According to r2SCAN, L12 PdCu3 (Pm-3m, cubic) has an electronic density of states near the Fermi level (within about 0.2 eV) of 0.365 states/eV per atom, a Fermi-surface average of vF of 7.305 10⁵ m/s, a modulus of rigidity (Hill average) of 53.13 GPa, a Hill-averaged Young's modulus of 144.3 GPa, an elastic constant C11 of 206.7 GPa and an elastic constant C12 of 150.5 GPa.
According to BEEF-vdW, Ni2In-type MnFeGe (+2% uniaxial strain along [1-100]) has an electronic density of states near the Fermi level (within about 0.2 eV) of 0.738 states/eV per atom, a near-EF spin polarization of -14.41 % and a largest single-site spin moment (m_max) of 2.840 μB.
According to PBEsol, rock-salt ScN (+0.75% biaxial strain in the (110) plane) has an electronic density of states near the Fermi level (within about 0.2 eV) of 0.029 states/eV per atom, an E_strained − E_unstrained of 1.887 meV atom⁻¹ and a mean in-plane normal stress in the tension-positive convention of 3.592 GPa.
According to rSCAN, ZrSe2 (R-3m, rhombohedral) (on the lattice of ZrS2) has an electronic density of states near the Fermi level (within about 0.2 eV) of 0.060 states/eV per atom.
At the HSE06 level, MoRu5 (Cmmm) shows an electronic density of states near the Fermi level (within about 0.2 eV) of 0.818 states/eV per atom.
At the HSEsol+SOC level, CuTi2Te4 (C2/m, monoclinic) shows an electronic density of states near the Fermi level (within about 0.2 eV) of 0.513 states/eV per atom.
According to r2SCAN, Ba2AgHg4Sb3 (P-4m2, tetragonal) (on the lattice of Ba2AgAu4Sb3) (remark: doubtful) has an electronic density of states near the Fermi level (within about 0.2 eV) of 0.379 states/eV per atom.
At the PBEsol level, Ta5Cr2 (R-3m, rhombohedral) shows an electronic density of states near the Fermi level (within about 0.2 eV) of 1.078 states/eV per atom.
According to r2SCAN, PtAg3 (I4/mmm, tetragonal) has an electronic density of states near the Fermi level (within about 0.2 eV) of 0.263 states/eV per atom, a Fermi-surface average of vF of 10.21 10⁵ m/s, a modulus of rigidity (Hill average) of 38.61 GPa, a Hill-averaged Young's modulus of 105.8 GPa, an elastic constant C11 of 167.7 GPa and an elastic constant C12 of 114.1 GPa.
According to vdW-DF3-opt1, Ni2PbGa2 (P6_3/mmc, hexagonal) has an electronic density of states near the Fermi level (within about 0.2 eV) of 0.417 states/eV per atom.
According to optB88-vdW, KCu4S3 (P4/mmm, tetragonal) (+1% biaxial strain in the (001) plane) has an electronic density of states near the Fermi level (within about 0.2 eV) of 0.501 states/eV per atom.
At the HSE06 level, GeSe (Pm-3m, cubic) shows an electronic density of states near the Fermi level (within about 0.2 eV) of 0.477 states/eV per atom and a Fermi-surface average of vF of 8.226 10⁵ m/s.
At the HSE06 level, Ta8Si (I4/mmm, tetragonal) shows an electronic density of states near the Fermi level (within about 0.2 eV) of 0.606 states/eV per atom.
At the TM level, WPd6Ga (P4/mmm, tetragonal) (+2% biaxial strain in the (100) plane, other dimensions held) shows an electronic density of states near the Fermi level (within about 0.2 eV) of 0.738 states/eV per atom.
At the r2SCAN level, Au2InBi2 (P6_3/mmc, hexagonal) (at 6 GPa) shows an electronic density of states near the Fermi level (within about 0.2 eV) of 0.319 states/eV per atom.
According to AM05, rock-salt CrC has an electronic density of states near the Fermi level (within about 0.2 eV) of 1.067 states/eV per atom, a Fermi-surface average of vF of 2.957 10⁵ m/s, a near-EF spin polarization of 32.41 % and a largest single-site spin moment (m_max) of 0.558 μB.
According to PBEsol, ZnCdAs8 (P-1) has an electronic density of states near the Fermi level (within about 0.2 eV) of 0.102 states/eV per atom.
According to PBEsol, TiMn2Ga (P4/mmm, tetragonal) (remark: doubtful) has an electronic density of states near the Fermi level (within about 0.2 eV) of 0.518 states/eV per atom, a Fermi-surface average of vF of 2.490 10⁵ m/s, a near-EF spin polarization of -54.80 %, a largest single-site spin moment (m_max) of 1.784 μB, an E_MAE (easy axis > 0) of 0.067 meV atom⁻¹ and a uniaxial magnetocrystalline anisotropy constant Ku (positive for easy axis) of 0.849 MJ/m³.
According to LDA, Co4CuIn (F-43m, cubic) (spins parallel) has an electronic density of states near the Fermi level (within about 0.2 eV) of 1.347 states/eV per atom, a near-EF spin polarization of -70.09 % and a largest single-site spin moment (m_max) of 1.550 μB.
At the r2SCAN level, MnFe2CoNi (Fmm2) (+1% uniaxial strain along [010]) shows an electronic density of states near the Fermi level (within about 0.2 eV) of 0.967 states/eV per atom, a near-EF spin polarization of 4.97 % and a largest single-site spin moment (m_max) of 2.594 μB.
According to BLYP, AuCuIn2Bi4 (P3m1, trigonal) (remark: doubtful) has an electronic density of states near the Fermi level (within about 0.2 eV) of 0.499 states/eV per atom.
At the WC level, double perovskite Ba2FeMoO6 (Fm-3m, cubic) shows an electronic density of states near the Fermi level (within about 0.2 eV) of 0.188 states/eV per atom, a near-EF spin polarization of -99.99 % and a largest single-site spin moment (m_max) of 3.677 μB. In experiments on it, the ordered moment is 4.1 μB (for Fe, 10 K, neutron powder diffraction).
At the MS1 level, Zr2Nb2CN (P3m1) shows an electronic density of states near the Fermi level (within about 0.2 eV) of 0.654 states/eV per atom.
At the v2-sregTM level, TiMoMn4 (F-43m, cubic) (remark: doubtful: the average over energy may be far from the value at the Fermi level itself, and can even change the other way) shows an electronic density of states near the Fermi level (within about 0.2 eV) of 1.519 states/eV per atom.